Computed values

r²SCAN gives tetragonal AgLuTe2 in P-4n2, No. 118 a formation energy per atom of -0.97 eV atom⁻¹.
r²SCAN gives monoclinic BrK3O in C2/m, No. 12 a magnetization M of 0.00 Bohr magnetons per atom.
In experiments on K2PtI6 (P4/mnc), the band gap is 1.36 eV (powder). HSE gives cubic potassium hexaiodoplatinate a calculated E_gap of 1.09 eV.
In experiments on AlFeO3 (Pna21), the volume is 9.82 Å³/atom (30 K, diffraction). r2SCAN+U gives rhombohedral AlFeO3 in R3c, No. 161 a mean atomic volume of 9.3 Å³ per atom.
vdW-DF3-opt2 predicts that tetragonal Be3CdTe4 in I-42m, No. 121 has a magnetization M of 0.00 Bohr magnetons per atom.
r²SCAN gives tetragonal MgS2Zn in I-42d, No. 122 a magnetization M of 0.00 Bohr magnetons per atom.
r²SCAN predicts that Na2Sr2Hg in P4/mmm has a mean atomic volume of 38.3 Å³ per atom.
r2SCAN+rVV10 gives monoclinic CaGeP2S6 in Pc, No. 7 a calculated density of 2.80 g/cm^3, a decomposition energy (negative if stable) of 30 meV/atom and an atomisation energy per atom of 3.94 eV atom⁻¹.
r2SCAN+rVV10 gives NaPdPCl6 in P-1 a mean atomic volume of 27.3 Å³ per atom.
r2SCAN+rVV10 predicts that tetragonal calcium imide (CaNH) in I4mm, No. 107 has a magnetization M of 0.00 Bohr magnetons per atom.
HSE gives triclinic B6H5Na5O14 in P-1, No. 2 an optical permittivity ε_opt of 2.27, a min ω_opt(Γ) of -780 cm⁻¹ and a maximum zone-center phonon frequency with LO-TO splitting of 3358 cm⁻¹.
r2SCAN, with a whole hole gives silicon-III a Si K-edge XANES first-peak cross section (full core hole) of 0.173 Mb, a position of the lowest-energy peak in the silicon K-edge X-ray absorption spectrum calculated with a full 1s core hole of 1841.9 eV, a first inflection point of the Si K-edge with a full core hole of 1839.4 eV and a Si K-edge XAS energy at maximum intensity, E_max (FCH) of 1841.9 eV.
r²SCAN gives Li2ScTl in Fm-3m a formation energy per atom of -0.25 eV atom⁻¹.
anisotropic Eliashberg theory in PBEsol predicts that orthorhombic BeOsW in Ima2, No. 46 has a T_c (aniso. Eliashberg) of 2.1 K.
r²SCAN gives orthorhombic B4Fe3Mn2 in Immm, No. 71 a B_0 of 201 GPa.
r²SCAN predicts that tetragonal BrCs4N9 in P42/mmc, No. 131 has a magnetization M of 0.00 Bohr magnetons per atom.
r²SCAN predicts that cubic Nb2TiZr in F-43m, No. 216 has a magnetization M of 0.41 Bohr magnetons per atom.
GGA-PBEsol predicts that monoclinic ClO4Ta in P21, No. 4 has a mean atomic volume of 14.6 Å³ per atom.
r2SCAN, of the electrons alone, at long wavelengths predicts that rhombohedral Ge2SeTe in R3m, No. 160 has a birefringence of 0.531 and a refractive index (RI) of 5.450.
r2SCAN+D4 gives orthorhombic mercury(II) bromide iodide (HgIBr) in Pmmn, No. 59 a formation energy per atom of -0.43 eV atom⁻¹.
GGA-PBEsol predicts that tetragonal BeHRh3 in P4/mmm, No. 123 has a formation energy per atom of -0.23 eV atom⁻¹.
Boltzmann transport at a constant relaxation time (r2SCAN's bands fitted to HSE06's, with spin-orbit coupling) gives Li2MgH4 in Fd-3m (temperature: 600, bands: hse06, doping: 21) a CRTA Seebeck coefficient α at a p-type doping level of 10²¹ cm⁻³ and 600 K of 226 μV K⁻¹, a conductivity mass for p-type doping of 10²¹ cm⁻³ at 600 K of 0.81 mₑ, a N_v*K* (p = 10²¹ cm⁻³, T = 600 K) of 20.2, a (S²σ)_max for hole doping (CRTA, τ = 10 fs, T = 600 K) of 178.1 μW/(cm K²), a maximum p-type power factor along the best axis at 600 K (τ = 10 fs) of 178.1 μW/(cm K²) and a ratio of the maximum p-type power factor along the best axis to the worst-axis power factor at the same carrier concentration and 600 K of 1.0.
HSE predicts that triclinic F3N3O2Ti4 in P1, No. 1 has a calculated E_gap of 2.93 eV.
r²SCAN gives tetragonal CsO2Tl in I4/mcm, No. 140 an optical permittivity ε_opt of 3.75, a min ω_opt(Γ) of 47 cm⁻¹ and a maximum zone-center phonon frequency with LO-TO splitting of 688 cm⁻¹.
r²SCAN gives tetragonal Hg2Mg2Zn in P4/m, No. 83 a magnetization M of 0.00 Bohr magnetons per atom.
r2SCAN+rVV10 predicts that monoclinic CuKP2Se5 in P21/c, No. 14 has an effective hole mass m_h* along the direction of largest mass of 5.63 mₑ, a VB1–VB2 splitting at the VBM of 0.14 eV, a minimum energy separation to the next conduction band for states near the CBM of 0.00 eV, a minimum VB1–VB2 splitting over states near the VBM of 0.00 eV, an energy of the lowest opposite-spin conduction state above the conduction band minimum of 0.00 eV and an energy separation between the VBM and the opposite-spin valence band edge of 0.00 eV.
r²SCAN gives hexagonal In3Sr2Tl3 in P-6m2, No. 187 a calculated density of 7.96 g/cm^3, a decomposition energy (negative if stable) of 67 meV/atom, an atomisation energy per atom of 2.50 eV atom⁻¹ and a DOS at E_F of 0.57 per eV per atom.
r²SCAN gives tetragonal BBeNb in I41md, No. 109 an orientationally averaged coefficient of linear thermal expansion α_L at room temperature from fully quasiharmonic r²SCAN calculations of 5.5 ppm/K and a fraction of the positive thermal expansion cancelled by negative-Grüneisen phonons at room temperature (r2SCAN) of 0.0 %.
Experimentally, YI3 (R-3) has a formation enthalpy of -143.2 kcal/mol (298 K). r2SCAN+rVV10 gives orthorhombic yttrium iodide (YI3) in Cmcm, No. 63 a formation energy per atom of -1.58 eV atom⁻¹.
r²SCAN gives orthorhombic GaSr in Cmcm, No. 63 a magnetization M of 0.00 Bohr magnetons per atom.
r2SCAN+rVV10, from the optical spectrum gives orthorhombic CaIn2Te3 in Immm, No. 71 a free-carrier plasma frequency ω_p of 3.99 eV.
r²SCAN gives Ru4SnB2 in I4/mcm a mean atomic volume of 13.7 Å³ per atom.